{"compound": "tetragonal Ga3P2Sb", "space_group": "I-4m2, No. 119", "system": "+0.8% biaxial strain in the (001) plane", "experiment": "Ga3P2Sb (alloy, F-43m): band gap 1.65 eV (film)", "method": "HSE06", "calculated band gap [eV]": 1.2}
{"compound": "Ag2AuIn", "space_group": "P4/mmm", "method": "LAK", "formation energy [eV/atom]": -0.1}
{"compound": "tetragonal ZnMnLa6N2", "space_group": "I4/mmm, No. 139", "system": "+2.4% biaxial strain in the (110) plane, other dimensions held", "method": "r2SCAN", "net magnetic moment [μB/atom]": 0.2}
{"compound": "monoclinic NiCuGe3O8", "space_group": "Cm, No. 8", "system": "-2.25% biaxial strain in the (100) plane", "method": "HISS", "volume [Å³/atom]": 10}
{"compound": "orthorhombic Sn3TiO8", "space_group": "Immm, No. 71", "method": "r²SCAN+D3(BJ)", "formation energy [eV/atom]": -2.3}
{"compound": "perovskite lanthanum yttrium oxide", "system": "-2.4% biaxial strain in the (001) plane", "method": "PBEsol", "remark": "without LO-TO splitting", "highest zone-center phonon frequency [cm-1]": 625}
{"compound": "L12 Cu3Pd", "space_group": "Pm-3m, No. 221", "system": "at 3 GPa", "experiment": "Cu3Pd (Pm-3m) at ambient pressure: volume 12.56 Å³/atom (diffraction)", "method": "rMS-RPBEl", "volume [Å³/atom]": 12}
{"compound": "trigonal potassium aluminate (KAlO2)", "space_group": "P-3m1, No. 164", "method": "HSE06", "calculated band gap [eV]": 6.3}
{"compound": "Yb4Sb2O", "space_group": "I4/mmm", "system": "on the lattice of Eu4Sb2O", "method": "HSE06", "remark": "doubtful", "calculated band gap [eV]": 1.0}
{"compound": "orthorhombic bismuth niobate (BiNbO4)", "space_group": "Cmc21, No. 36", "system": "+2% biaxial strain in the (001) plane", "method": "PBEsol", "lowest optical phonon at the zone centre (negative if imaginary) [cm⁻¹]": -211.1, "mean electronic relative permittivity": 6.650, "long-wavelength refractive index (mean over directions)": 2.579}
{"compound": "tetragonal Mn2Sr2OS2F2", "space_group": "I4/mmm, No. 139", "method": "HISS", "remark": "without LO-TO splitting", "highest zone-center phonon frequency [cm-1]": 511}
{"compound": "zinc-blende cadmium telluride", "space_group": "F-43m, No. 216", "system": "+1% biaxial strain in the (110) plane", "experiment": "unstrained CdTe (F-43m): volume 34.01 Å³/atom (diffraction)", "method": "PBEsol", "volume [Å³/atom]": 35}
{"compound": "tetragonal CaCu2GeTe4", "space_group": "I-42m, No. 121", "method": "r2SCAN", "formation energy [eV/atom]": -0.5}
{"compound": "trigonal BiNbBaO6", "space_group": "P312, No. 149", "method": "PET-MAD-S 1.6+D3(BJ) (machine-learned potential)", "remark": "without LO-TO splitting", "highest zone-center phonon frequency [cm-1]": 691}
{"compound": "cubic Ga3InAs4", "space_group": "P-43m, No. 215", "method": "WC", "volume [Å³/atom]": 24}
{"compound": "LiCdAs", "space_group": "R-3m", "method": "rev-vdW-DF2", "formation energy [eV/atom]": -0.3}
{"compound": "cubic palladium diselenide (PdSe2)", "space_group": "Pa-3, No. 205", "system": "+1.5% biaxial strain in the (001) plane", "experiment": "unstrained PdSe2 (Pbca): volume 21.20 Å³/atom (diffraction)", "method": "r2SCAN", "volume [Å³/atom]": 20}
{"compound": "hexagonal Rh3Au", "space_group": "P-6m2, No. 187", "method": "PBEsol", "density of states within about 0.2 eV of the Fermi level [states/eV per atom]": 1.647, "mean Fermi velocity [10⁵ m/s]": 2.932, "shear modulus (Hill average) [GPa]": 74.52, "Young's modulus (Hill average) [GPa]": 203.2, "elastic constant C11 [GPa]": 385.5, "elastic constant C12 [GPa]": 186.7}
{"compound": "tetragonal Ge13C", "space_group": "I-4m2, No. 119", "method": "r2SCAN", "lowest optical phonon at the zone centre (negative if imaginary) [cm⁻¹]": 52.36}
{"compound": "tetragonal GaMo4Ge", "space_group": "P4/mmm, No. 123", "method": "r2SCAN", "resistivity times mean free path, ρλ (along c) [10⁻¹⁶ Ω m²]": 10.32}
{"compound": "tetragonal Ga2TeSe", "space_group": "P4mm, No. 99", "method": "optB88-vdW", "lowest optical phonon at the zone centre (negative if imaginary) [cm⁻¹]": 49.79}
{"compound": "rock-salt titanium mononitride", "space_group": "Fm-3m, No. 225", "method": "HSE06", "density of states within about 0.4 eV of the Fermi level [states/eV per atom]": 0.321}
{"compound": "monoclinic Al4RhIr", "space_group": "C2/m, No. 12", "method": "r²SCAN+SOC", "density of states within about 0.2 eV of the Fermi level [states/eV per atom]": 0.194}
{"compound": "D022 VAl3", "space_group": "I4/mmm", "system": "+1% biaxial strain in the (110) plane", "method": "r2SCAN", "volume [Å³/atom]": 15}